Calculated properties

When ZnN6 in P2_1/c (+0.75% [010] uniaxial strain) is calculated with DD-r2SCANH, the calculated Eg (direct) is 7.017 eV.
When rubidium tellurite (Rb2TeO3) in P321 (-0.75% isotropic strain within the (0001) plane) is calculated with HISS, the calculated Eg (direct) is 5.503 eV, the E_strain is 0.467 meV atom⁻¹ and the mean in-plane stress (negative in compression) is -0.441 GPa.
We ran HSE06 on CdZn2Te3 in Cc (+0.75% isotropic strain within the (001) plane) and found that its calculated Eg (direct) is 1.859 eV.
We ran PBEsol on ZrPbO4 in Cmmm (in the ZrSnO4 lattice) and found that its calculated Eg (direct) is 1.476 eV.
We ran HSE06+D3(BJ) on SbOBr in P4/nmm and found that its calculated Eg (direct) is 2.831 eV.
We ran GFN1-xTB (tight binding) on B2AsN in P-4m2 (2 GPa) and found that its calculated Eg (direct) is 2.296 eV.
When MgCd2S3 in P-3m1 ((0001) plane strained biaxially by +4.5%, remaining dimensions unchanged) is calculated with RS-DDH, the calculated Eg (direct) is 2.374 eV.
We ran N12-SX on In3GaP3As in Pm (4 GPa) and found that its calculated Eg (direct) is 1.743 eV.
When SrCaSn2TeS3 in Pm is calculated with r2SCAN+rVV10, the calculated Eg (direct) is 1.210 eV.
When Ag2Bi2O2SSe in P4mm is calculated with HISS, the calculated Eg (direct) is 1.924 eV.
We ran optB86b-vdW on LaZnPO in R-3m (on the lattice of YZnPO) and found that its calculated Eg (direct) is 1.398 eV. In the lab, unstrained LaZnPO (P4/nmm) shows a band gap of 1.5 eV (approximate).
When Cd7S2Se2Te3 in R3m is calculated with HSE06, the calculated Eg (direct) is 0.852 eV.
We ran LDA+U on ruthenium tetraphosphide (RuP4) in C222_1 and found that its calculated Eg (direct) is 1.304 eV. Measurements on RuP4 (r, CdP4 type, P21/c) find a band gap of 0.38 eV (powder, 300 to 500 K, thermal gap, twice the resistivity activation energy, resistivity vs temperature).
We ran HSE03 on stannite Cu2ZnGeSe4 in I-42m (on the lattice of Cu2ZnSnSe4) and found that its calculated Eg (direct) is 0.454 eV. Measurements on unstrained Cu2ZnGeSe4 (I-4) find a band gap of 1.38 eV (powder, diffuse reflectance).
We ran HSE06 on AlPO4 in P21 (-2.4% biaxial strain in the (001) plane) and found that its calculated Eg (direct) is 7.441 eV, its E_strain is 1.875 meV atom⁻¹ and its mean in-plane stress (negative in compression) is -0.804 GPa.
We ran HISS+SOC on cesium bisulfide (CsHS) in P2_1/m (in the RbHS lattice) and found that its calculated Eg (direct) is 4.809 eV.